Relaxed structures from a DFT study of In on Si's site in ZrSiO4 (I41/amd)

They can include metastable forms and reference structures, such as a clean host or a free molecule. Learned potentials proposed many of the starting structures, and made any amorphous part.

A periodic cell (InO168Si41Zr42, charge -1), relaxed in r2SCAN:
252
Lattice="-13.2452 0 5.988 -6.6226 -13.2452 0 3.3113 3.3113 14.9701" pbc="T T T"
O -4.521 -8.241 0.304
Si -3.309 -4.966 0.748
O -6.623 -12.938 0.847
O -6.632 -10.235 0.837
O -9.901 -12.81 1.827
O -3.311 -6.187 1.82
O -3.309 -3.745 1.82
In -6.631 -11.578 2.245
Si -6.62 -4.955 2.242
Zr -3.294 -1.643 2.247
O -7.842 -8.313 2.664
O -5.405 -8.315 2.663
O -5.392 -1.65 2.672
O -1.217 -1.618 2.666
O -12.049 -11.589 3.329
O -7.838 -4.96 3.316
O -5.401 -4.957 3.314
O -7.978 -11.603 3.651
Si -6.623 -8.288 3.736
Zr -9.93 -4.972 3.739
Zr -3.311 -4.965 3.735
Si -6.611 -1.652 3.745
Zr -9.953 -11.589 3.837
O -9.968 -9.487 4.188
O -9.924 -7.054 4.174
O -3.323 -7.051 4.17
O -9.914 -2.881 4.156
O -3.3 -2.88 4.171
O -3.348 -0.445 4.187
O -13.249 -9.505 4.819
O -6.627 -9.48 4.846
O -13.241 -7.071 4.814
O -6.622 -7.052 4.796
O -6.614 -2.874 4.813
O -6.621 -0.436 4.821
O 0.002 -0.457 4.852
Zr -13.266 -11.593 5.247
Zr -13.243 -4.988 5.244
Zr -6.623 -4.967 5.231
Si -9.923 -1.662 5.23
Si -3.317 -1.664 5.249
Zr -6.627 -11.591 5.336
Si -9.941 -8.269 5.252
O -17.765 -11.588 5.63
O -15.34 -11.59 5.684
O -11.192 -11.585 5.708
O -11.151 -4.969 5.663
O -8.714 -4.962 5.664
O -4.533 -4.962 5.659
O -2.09 -4.964 5.659
O -8.742 -11.58 5.825
O -15.333 -8.289 6.307
O -11.159 -8.265 6.327
O -8.724 -8.275 6.328
O -4.527 -8.279 6.322
O -11.141 -1.692 6.293
O -4.535 -1.668 6.323
O -2.099 -1.653 6.324
O -8.708 -1.647 6.307
Si -16.577 -11.589 6.743
Zr -13.249 -8.289 6.743
Zr -6.627 -8.278 6.732
Si -9.934 -4.961 6.737
Si -3.312 -4.963 6.726
Zr -13.241 -1.668 6.651
Zr -6.625 -1.657 6.741
Si -9.994 -11.581 6.807
O -6.632 -6.188 7.149
O -13.251 -10.372 7.175
O -6.631 -10.355 7.205
O -13.247 -6.206 7.165
O -13.244 -3.771 7.156
O -6.634 -3.747 7.153
O -6.628 0.433 7.175
O -0.008 0.423 7.205
O -16.602 -10.369 7.815
O -9.937 -6.179 7.811
O -3.31 -6.183 7.795
O -9.934 -3.741 7.809
O -3.313 -3.743 7.799
O -9.977 0.437 7.814
O -10.004 -10.358 7.87
O -3.381 0.438 7.866
Si -13.247 -11.593 8.247
Zr -16.571 -8.289 8.232
Zr -3.31 -8.276 8.234
Si -13.246 -4.98 8.23
Si -6.632 -4.969 8.221
Zr -9.947 -1.641 8.232
Zr -3.315 -1.647 8.242
Zr -9.939 -8.27 8.25
Si -0.004 1.657 8.257
O -14.473 -8.283 8.661
O -12.031 -8.276 8.67
O -7.848 -8.27 8.663
O -5.404 -8.272 8.659
O -7.849 -1.656 8.656
O -5.41 -1.658 8.662
O -1.221 -1.66 8.659
O -12.025 -1.621 8.653
O -14.457 -11.59 9.319
O -12.031 -11.588 9.326
O -14.465 -4.978 9.302
O -12.027 -4.979 9.304
O -7.848 -4.968 9.298
O -5.409 -4.969 9.283
O -1.227 1.657 9.323
O 1.227 1.658 9.307
O -18.525 -11.592 9.635
Si -13.255 -8.28 9.734
Si -6.625 -8.277 9.73
Zr -9.937 -4.96 9.728
Zr -3.311 -4.951 9.695
Si -6.632 -1.653 9.73
Si 0.002 -1.656 9.726
Si -13.243 -1.645 9.727
Zr -16.55 -11.589 9.82
Zr -9.942 -11.58 9.762
O -3.312 -7.046 10.136
O -3.313 -2.856 10.137
O -16.525 -9.487 10.173
O -9.93 -9.487 10.18
O -9.935 -7.05 10.162
O -9.944 -2.88 10.16
O -9.9 -0.446 10.173
O -3.309 -0.425 10.171
O -13.247 -9.495 10.812
O -6.628 -9.498 10.8
O -13.254 -7.059 10.804
O -6.629 -7.055 10.799
O -13.245 -2.883 10.784
O -6.636 -2.874 10.798
O -6.625 -0.437 10.807
O -0.002 -0.438 10.799
Si -16.554 -8.267 11.235
Si -9.933 -8.264 11.241
Si -3.315 -8.27 11.201
Zr -13.245 -4.966 11.22
Zr -6.626 -4.965 11.212
Si -9.928 -1.664 11.237
Si -3.309 -1.65 11.228
Zr -6.613 1.656 11.23
Zr 0.004 1.654 11.225
O -8.717 -4.967 11.648
O -4.536 -4.893 11.59
O -2.086 -4.893 11.589
O -15.302 -11.593 11.69
O -11.155 -4.968 11.652
O -4.526 1.664 11.666
O -2.087 1.662 11.665
O -17.755 -11.593 11.809
O -15.334 -8.262 12.308
O -11.154 -8.266 12.308
O -8.713 -8.265 12.312
O -4.547 -8.269 12.255
O -11.145 -1.659 12.313
O -8.709 -1.67 12.31
O -2.088 -1.653 12.296
O -4.53 -1.65 12.296
Zr -13.244 -8.276 12.728
Zr -6.624 -8.277 12.728
Si -9.934 -4.97 12.722
Si -3.31 -4.907 12.651
Zr -13.244 -1.656 12.721
Zr -6.62 -1.658 12.725
Zr 0.003 -1.658 12.719
Si -3.304 1.665 12.735
Si -9.878 1.653 12.787
O -6.617 -10.376 13.139
O -13.234 -6.186 13.142
O -6.621 -6.179 13.135
O -13.236 -3.746 13.137
O -6.635 -3.746 13.135
O -0.008 0.432 13.141
O -13.223 -10.368 13.156
O -6.602 0.433 13.155
O -3.309 -6.159 13.632
O -16.483 -10.367 13.843
O -9.928 -10.36 13.803
O -9.933 -6.189 13.796
O -9.93 -3.755 13.797
O -3.309 -3.71 13.754
O -9.861 0.425 13.846
O -3.305 0.443 13.8
Zr -3.315 -8.277 14.124
Zr -9.933 -8.274 14.232
Si -13.235 -4.965 14.21
Si -6.63 -4.963 14.211
Zr -9.928 -1.668 14.232
Zr -3.307 -1.639 14.224
Si -6.6 1.655 14.223
Si -0.002 1.651 14.214
O -14.461 -8.272 14.646
O -12.025 -8.276 14.649
O -5.424 -8.281 14.612
O -12.022 -1.662 14.647
O -7.833 -1.674 14.649
O -5.397 -1.66 14.643
O -1.215 -1.648 14.643
O -7.85 -8.275 14.667
O -14.459 -4.964 15.27
O -12.02 -4.965 15.287
O -7.846 -4.981 15.288
O -5.412 -4.93 15.274
O 1.215 1.62 15.278
O -7.813 1.653 15.297
O -5.381 1.654 15.296
O -1.219 1.667 15.289
Zr -3.311 -4.949 15.624
Si -13.245 -8.278 15.72
Si -6.613 -8.279 15.725
Zr -9.928 -4.976 15.719
Si -6.613 -1.667 15.719
Zr -9.915 1.639 15.72
Zr -3.298 1.665 15.728
O -16.559 -9.502 16.141
O -9.946 -7.06 16.15
O -9.929 -2.896 16.143
O -3.308 -2.851 16.134
O -9.93 -0.465 16.143
O -3.308 -0.417 16.148
O -9.943 -9.495 16.152
O -13.241 -9.5 16.787
O -13.244 -7.054 16.785
O -6.582 -7.06 16.798
O -13.238 -2.875 16.785
O -6.615 -2.884 16.794
O -6.609 -0.445 16.787
Si -9.947 -8.277 17.226
Zr -13.24 -4.964 17.201
Zr -6.608 -4.982 17.218
Si -9.93 -1.678 17.217
Zr -6.607 1.65 17.206
O -11.148 -4.974 17.639
O -8.708 -4.977 17.64
O -11.152 1.581 17.596
O -8.7 1.581 17.594
O -4.519 1.66 17.644
O -15.328 -8.271 18.242
O -11.174 -8.278 18.292
O -11.151 -1.678 18.286
O -8.709 -1.68 18.286
Zr -13.255 -8.278 18.715
Si -9.929 -4.978 18.712
Si -9.927 1.594 18.655
O -13.247 -6.179 19.123
O -13.231 -3.745 19.124
O -6.622 2.867 19.125
O -9.929 2.85 19.63
O -9.928 0.395 19.751
Si -13.237 -4.962 20.199
O -12.025 -1.663 20.632

A periodic cell (InO168Si41Zr42, charge +1), relaxed in r2SCAN:
252
Lattice="-13.2452 0 5.988 -6.6226 -13.2452 0 3.3113 3.3113 14.9701" pbc="T T T"
O -4.552 -8.271 0.322
Si -3.323 -4.972 0.75
O -7.104 -12.67 1.687
O -10.029 -12.824 1.773
O -3.338 -6.202 1.817
O -3.33 -3.762 1.831
In -5.801 -10.911 2.129
Si -6.624 -4.924 2.248
Zr -3.334 -1.672 2.25
O -5.441 -8.536 2.633
O -7.861 -8.201 2.629
O -1.243 -1.763 2.73
O -5.415 -1.648 2.675
O -7.724 -12.034 2.932
O -12.001 -11.58 3.319
O -7.841 -4.955 3.322
O -5.406 -4.955 3.32
Zr -9.889 -11.629 3.64
Si -6.667 -8.325 3.714
Zr -3.315 -4.966 3.746
Zr -9.938 -4.961 3.757
Si -6.628 -1.647 3.755
O -9.887 -9.516 4.118
O -3.354 -7.084 4.15
O -3.317 -0.453 4.14
O -9.948 -7.064 4.157
O -3.342 -2.889 4.176
O -9.961 -2.849 4.197
O -6.69 -9.611 4.712
O -13.246 -9.49 4.813
O -13.248 -7.05 4.824
O -6.57 -7.115 4.786
O -6.624 -2.872 4.819
O -6.626 -0.425 4.825
O -0.027 -0.492 4.898
Zr -13.206 -11.582 5.247
Si -9.919 -8.302 5.206
Zr -6.623 -4.976 5.225
Si -3.313 -1.659 5.234
Zr -6.478 -11.68 5.303
Zr -13.246 -4.933 5.251
Si -9.966 -1.633 5.278
O -8.641 -11.613 5.519
O -11.101 -11.589 5.625
O -15.411 -11.557 5.656
O -11.156 -4.956 5.674
O -8.716 -4.973 5.659
O -4.535 -4.977 5.656
O -2.094 -4.978 5.653
O -17.979 -11.637 5.965
O -15.355 -8.319 6.326
O -11.138 -8.31 6.286
O -8.693 -8.281 6.274
O -4.53 -8.323 6.312
O -8.727 -1.658 6.329
O -2.088 -1.676 6.303
O -4.531 -1.635 6.307
O -11.177 -1.606 6.37
Si -9.839 -11.589 6.651
Zr -13.231 -8.267 6.72
Zr -6.615 -8.296 6.727
Si -9.932 -4.967 6.738
Si -3.313 -4.964 6.723
Zr -6.626 -1.657 6.737
Si -16.561 -11.646 6.781
Zr -13.289 -1.638 6.85
O -13.226 -10.367 7.144
O -6.632 -6.201 7.134
O -6.628 -3.756 7.14
O -6.61 0.451 7.148
O -6.579 -10.377 7.163
O -13.248 -6.174 7.156
O -13.248 -3.726 7.18
O 0.057 0.428 7.203
O -9.833 -10.372 7.739
O -3.213 0.45 7.747
O -9.931 -6.198 7.795
O -3.314 -6.178 7.797
O -9.936 -3.751 7.814
O -3.311 -3.735 7.787
O -16.703 -10.411 7.862
O -9.831 0.412 7.871
Si -13.186 -11.581 8.225
Zr -16.532 -8.266 8.24
Zr -9.921 -8.286 8.2
Si -13.251 -4.963 8.239
Si -6.633 -4.978 8.209
Zr -3.3 -1.63 8.211
Zr -3.295 -8.26 8.251
Zr -9.921 -1.667 8.269
Si 0.066 1.665 8.257
O -12.021 -8.287 8.635
O -7.829 -8.282 8.634
O -5.392 -1.625 8.645
O -14.46 -8.294 8.65
O -5.389 -8.271 8.656
O -7.825 -1.66 8.652
O -1.203 -1.653 8.661
O -12.039 -1.615 8.698
O -14.385 -11.562 9.319
O -11.951 -11.582 9.272
O -14.475 -4.98 9.302
O -12.028 -4.973 9.304
O -7.849 -4.97 9.287
O -5.41 -4.97 9.27
O -1.161 1.669 9.314
O 1.28 1.68 9.336
O -18.413 -11.841 9.673
Zr -9.869 -11.575 9.685
Si -13.232 -8.29 9.721
Si -6.617 -8.27 9.718
Zr -9.94 -4.981 9.728
Zr -3.314 -4.92 9.685
Si -6.606 -1.636 9.725
Si 0.014 -1.641 9.741
Si -13.257 -1.672 9.774
Zr -16.403 -11.646 9.906
O -9.928 -9.496 10.12
O -9.941 -7.065 10.133
O -3.311 -2.826 10.124
O -3.293 -0.397 10.126
O -16.507 -9.517 10.175
O -3.276 -7.008 10.158
O -9.94 -2.898 10.174
O -9.835 -0.477 10.214
O -13.225 -9.504 10.8
O -6.618 -9.483 10.801
O -13.244 -7.068 10.787
O -6.634 -7.045 10.782
O -13.212 -2.906 10.824
O -6.614 -2.856 10.789
O -6.609 -0.416 10.801
O 0.025 -0.419 10.81
Si -16.553 -8.291 11.234
Si -9.946 -8.281 11.203
Si -3.282 -8.222 11.231
Zr -13.24 -4.981 11.226
Zr -6.634 -4.947 11.195
Si -3.302 -1.612 11.205
Zr -6.533 1.663 11.242
Zr 0.033 1.669 11.249
Si -9.908 -1.698 11.269
O -8.721 -4.968 11.644
O -4.542 -4.861 11.577
O -2.082 -4.839 11.58
O -4.486 1.682 11.641
O -2.057 1.679 11.642
O -15.239 -11.598 11.738
O -11.155 -4.975 11.651
O 2.112 1.748 11.731
O -17.677 -11.583 11.845
O -15.333 -8.256 12.304
O -11.16 -8.283 12.281
O -8.729 -8.273 12.275
O -4.535 -8.219 12.268
O -11.132 -1.654 12.333
O -8.692 -1.687 12.34
O -4.522 -1.602 12.281
O -2.082 -1.607 12.28
Si -3.312 -4.842 12.62
Zr -13.242 -8.28 12.721
Zr -6.663 -8.267 12.694
Si -9.937 -4.961 12.724
Zr -6.61 -1.641 12.729
Zr 0.004 -1.648 12.731
Si -3.272 1.693 12.715
Zr -13.232 -1.685 12.752
Si -9.812 1.66 12.849
O -13.233 -6.196 13.143
O -6.619 -6.166 13.125
O -6.665 -3.725 13.111
O -13.214 -10.362 13.172
O -6.642 -10.364 13.157
O -13.235 -3.761 13.15
O -6.581 0.447 13.176
O 0.026 0.441 13.16
O -3.293 -6.088 13.62
O -3.324 -3.653 13.73
O -9.913 -10.342 13.793
O -9.943 -6.181 13.793
O -9.934 -3.746 13.805
O -3.295 0.475 13.789
O -16.436 -10.351 13.888
O -9.822 0.435 13.896
Zr -3.436 -8.123 14.149
Zr -9.942 -8.259 14.211
Si -13.236 -4.98 14.217
Si -6.667 -4.937 14.185
Zr -3.307 -1.576 14.207
Si 0.001 1.661 14.232
Zr -9.913 -1.651 14.259
Si -6.597 1.666 14.25
O -12.018 -8.269 14.647
O -5.47 -8.329 14.56
O -7.874 -8.238 14.623
O -1.223 -1.644 14.638
O -14.452 -8.264 14.653
O -12.006 -1.656 14.667
O -7.825 -1.64 14.667
O -5.388 -1.644 14.656
O -5.447 -4.847 15.241
O -14.459 -4.969 15.275
O -12.025 -4.968 15.299
O -7.865 -4.97 15.28
O -1.227 1.638 15.293
O -5.379 1.675 15.318
O 1.205 1.657 15.33
O -7.803 1.668 15.35
Zr -3.377 -4.837 15.569
Si -13.233 -8.268 15.718
Si -6.644 -8.286 15.68
Zr -9.94 -4.958 15.723
Si -6.607 -1.635 15.734
Zr -3.307 1.692 15.726
O -3.685 -6.833 15.794
Zr -9.891 1.686 15.806
O -9.931 -9.479 16.149
O -3.283 -2.823 16.141
O -16.527 -9.452 16.171
O -9.934 -7.042 16.151
O -9.925 -2.859 16.165
O -9.926 -0.408 16.203
O -3.319 -0.392 16.15
O -13.223 -9.476 16.81
O -6.588 -7.065 16.75
O -13.23 -7.05 16.795
O -13.231 -2.859 16.802
O -6.631 -2.852 16.808
O -6.608 -0.418 16.815
Si -9.915 -8.261 17.219
Zr -6.628 -4.95 17.19
Zr -13.244 -4.945 17.204
Si -9.931 -1.643 17.245
Zr -6.617 1.666 17.253
O -11.159 -4.957 17.649
O -8.714 -4.961 17.641
O -8.71 1.749 17.73
O -4.543 1.683 17.666
O -11.132 -8.263 18.303
O -15.327 -8.241 18.327
O -11.149 -1.645 18.318
O -8.715 -1.639 18.32
Zr -13.218 -8.266 18.684
Si -9.933 -4.953 18.713
Si -9.93 1.753 18.819
O -13.298 -6.198 19.143
O -13.238 -3.75 19.146
O -6.648 2.918 19.189
O -9.935 0.496 19.847
O -9.96 2.955 19.95
Si -13.261 -4.974 20.212
O -12.027 -1.656 20.652

A periodic cell (InO168Si41Zr42, charge +3), relaxed in r2SCAN with forces of up to 0.31 eV/Å left:
252
Lattice="-13.2452 0 5.988 -6.6226 -13.2452 0 3.3113 3.3113 14.9701" pbc="T T T"
O -4.578 -8.39 0.376
Si -3.306 -4.958 0.749
O -7.094 -10.44 1.001
O -9.991 -12.808 1.829
O -3.334 -6.189 1.82
O -3.284 -3.747 1.828
O -7.462 -11.874 2.012
In -5.361 -10.524 2.031
Zr -3.321 -1.655 2.246
Si -6.612 -4.911 2.261
O -7.857 -8.223 2.636
O -1.181 -1.581 2.634
O -5.442 -8.458 2.654
O -5.397 -1.652 2.678
O -7.842 -11.619 3.242
O -12.06 -11.582 3.332
O -7.831 -4.958 3.323
O -5.387 -4.945 3.318
Zr -10.037 -11.59 3.733
Si -6.685 -8.288 3.754
Zr -9.927 -4.971 3.753
Zr -3.305 -4.945 3.762
Si -6.616 -1.654 3.753
O -9.921 -9.506 4.14
O -9.943 -7.07 4.162
O -3.318 -7.077 4.156
O -9.928 -2.869 4.179
O -3.279 -2.862 4.158
O -3.296 -0.43 4.16
O -6.666 -9.551 4.761
O -13.266 -9.533 4.822
O -13.244 -7.102 4.823
O -6.581 -7.071 4.794
O -6.61 -2.876 4.821
O -6.613 -0.433 4.824
O -0.011 -0.434 4.838
Si -9.919 -8.293 5.228
Zr -13.237 -5.029 5.226
Zr -6.616 -4.963 5.245
Si -3.29 -1.648 5.242
Zr -13.239 -11.614 5.264
Zr -6.482 -11.625 5.285
Si -9.931 -1.657 5.258
O -15.403 -11.635 5.612
O -8.668 -11.599 5.562
O -11.132 -11.592 5.665
O -11.154 -4.981 5.673
O -8.709 -4.984 5.661
O -4.521 -4.963 5.656
O -2.088 -4.966 5.655
O -17.995 -11.627 6.076
O -15.359 -8.292 6.332
O -11.138 -8.319 6.3
O -8.688 -8.285 6.286
O -4.529 -8.319 6.303
O -11.15 -1.663 6.341
O -8.705 -1.668 6.323
O -4.516 -1.653 6.304
O -2.07 -1.665 6.311
Si -9.853 -11.6 6.691
Zr -13.212 -8.317 6.724
Si -9.926 -4.993 6.737
Si -3.304 -4.967 6.735
Zr -6.602 -1.674 6.745
Si -16.494 -11.709 6.771
Zr -6.608 -8.291 6.75
Zr -13.226 -1.849 6.776
O -13.261 -10.398 7.162
O -6.564 -10.382 7.167
O -13.24 -6.241 7.158
O -6.612 -6.201 7.15
O -13.242 -3.818 7.176
O -6.616 -3.764 7.156
O -6.625 0.428 7.163
O 0.058 0.425 7.182
O -16.496 -10.409 7.814
O -9.851 -10.384 7.77
O -9.923 -6.217 7.8
O -3.308 -6.191 7.797
O -9.933 -3.774 7.811
O -3.304 -3.748 7.807
O -3.235 0.43 7.77
O -9.803 0.381 7.879
Si -13.197 -11.609 8.249
Zr -9.904 -8.303 8.221
Zr -3.292 -8.279 8.23
Si -6.618 -4.985 8.229
Zr -3.289 -1.653 8.227
Zr -16.429 -8.2 8.259
Si -13.24 -5.05 8.252
Zr -9.888 -1.708 8.262
Si 0.064 1.649 8.253
O -11.998 -8.317 8.646
O -7.816 -8.294 8.645
O -12.024 -1.603 8.635
O -14.422 -8.292 8.665
O -5.379 -8.283 8.664
O -7.813 -1.686 8.667
O -5.381 -1.65 8.654
O -1.198 -1.668 8.667
O -14.392 -11.597 9.349
O -11.957 -11.602 9.286
O -14.469 -5.014 9.301
O -12.018 -5.008 9.304
O -7.839 -4.983 9.3
O -5.4 -4.981 9.3
O -1.163 1.646 9.311
O 1.275 1.653 9.337
O -18.463 -11.738 9.556
Si -13.193 -8.3 9.742
Si -6.605 -8.288 9.729
Zr -9.925 -5.006 9.731
Zr -3.315 -4.952 9.714
Si -6.591 -1.664 9.739
Si 0.017 -1.666 9.747
Si -13.228 -1.629 9.737
Zr -3.249 1.646 9.703
Zr -16.412 -11.698 9.918
O -16.537 -9.517 10.138
O -9.914 -9.517 10.138
O -9.93 -7.084 10.143
O -3.269 -7.042 10.148
O -3.287 -0.432 10.14
O -9.939 -2.92 10.164
O -3.303 -2.872 10.159
O -9.87 -0.504 10.208
O -13.215 -9.518 10.81
O -6.61 -9.505 10.806
O -13.224 -7.072 10.799
O -6.626 -7.069 10.8
O -13.233 -2.878 10.77
O -6.596 -2.884 10.806
O -6.6 -0.444 10.813
O 0.03 -0.45 10.823
Si -16.552 -8.305 11.224
Si -9.94 -8.301 11.214
Si -3.276 -8.258 11.204
Zr -13.234 -4.975 11.23
Zr -6.63 -4.973 11.217
Si -3.298 -1.644 11.221
Zr 0.034 1.64 11.244
Si -9.915 -1.728 11.267
Zr -6.532 1.641 11.253
O -11.153 -4.981 11.649
O -4.539 -4.959 11.647
O -4.481 1.66 11.647
O -2.05 1.655 11.646
O -15.251 -11.625 11.736
O -8.715 -4.989 11.651
O -2.094 -4.957 11.656
O 2.119 1.713 11.729
O -17.678 -11.617 11.793
O -15.331 -8.293 12.291
O -11.153 -8.296 12.29
O -8.724 -8.29 12.289
O -4.521 -8.251 12.262
O -11.142 -1.68 12.323
O -8.697 -1.709 12.332
O -4.514 -1.63 12.301
O -2.082 -1.639 12.302
Zr -13.238 -8.289 12.722
Zr -6.673 -8.3 12.699
Si -9.937 -4.978 12.723
Si -3.321 -4.928 12.704
Zr -13.231 -1.673 12.744
Zr -6.611 -1.664 12.734
Zr 0.006 -1.674 12.739
Si -3.264 1.678 12.718
Si -9.832 1.635 12.835
O -6.631 -10.387 13.148
O -13.249 -6.195 13.145
O -13.243 -3.758 13.14
O -6.651 -3.756 13.135
O -13.212 -10.38 13.171
O -6.622 -6.208 13.156
O -6.575 0.425 13.176
O 0.033 0.416 13.169
O -9.903 -10.358 13.797
O -9.943 -6.196 13.795
O -3.327 -6.139 13.804
O -9.937 -3.763 13.803
O -3.329 -3.706 13.786
O -3.281 0.463 13.796
O -16.468 -10.375 13.869
O -9.847 0.412 13.883
Zr -3.42 -8.227 14.072
Zr -9.939 -8.273 14.211
Si -13.252 -4.975 14.218
Si -6.677 -4.971 14.201
Zr -3.302 -1.58 14.199
Si -6.593 1.647 14.246
Si 0.022 1.646 14.228
Zr -9.915 -1.675 14.255
O -5.438 -8.401 14.586
O -14.454 -8.28 14.638
O -12.016 -8.281 14.643
O -7.856 -8.269 14.637
O -12.007 -1.674 14.667
O -7.822 -1.664 14.663
O -5.378 -1.671 14.663
O -1.218 -1.649 14.655
O -14.467 -4.967 15.296
O -12.038 -4.971 15.298
O -7.87 -4.98 15.297
O -5.449 -4.915 15.27
O -7.804 1.643 15.339
O -1.195 1.646 15.305
O -5.374 1.654 15.316
O 1.247 1.663 15.307
Si -13.237 -8.282 15.703
Si -6.634 -8.297 15.702
Zr -9.962 -4.973 15.712
Zr -3.44 -4.781 15.651
Si -6.605 -1.659 15.73
Zr -3.296 1.682 15.722
Zr -9.893 1.651 15.789
O -9.927 -9.493 16.145
O -9.944 -7.055 16.144
O -3.306 -0.404 16.144
O -16.513 -9.49 16.161
O -9.926 -2.889 16.158
O -3.278 -2.833 16.158
O -9.922 -0.437 16.202
O -13.233 -9.495 16.793
O -13.242 -7.068 16.788
O -6.605 -7.068 16.767
O -13.241 -2.886 16.815
O -6.615 -2.88 16.804
O -6.608 -0.443 16.81
Si -9.947 -8.273 17.203
Zr -13.261 -4.965 17.218
Zr -6.675 -4.962 17.21
Si -9.927 -1.676 17.238
Zr -6.606 1.641 17.235
O -8.736 -4.997 17.646
O -11.183 -4.991 17.657
O -8.697 1.708 17.718
O -4.529 1.675 17.661
O -15.337 -8.262 18.331
O -11.158 -8.285 18.281
O -11.143 -1.698 18.315
O -8.708 -1.687 18.312
Zr -13.197 -8.292 18.64
Si -9.957 -5.003 18.714
Si -9.914 1.692 18.795
O -13.294 -6.248 19.175
O -13.293 -3.788 19.177
O -6.656 2.904 19.181
O -9.916 0.423 19.818
O -9.922 2.889 19.95
Si -13.287 -5.018 20.238
O -12.013 -1.679 20.649
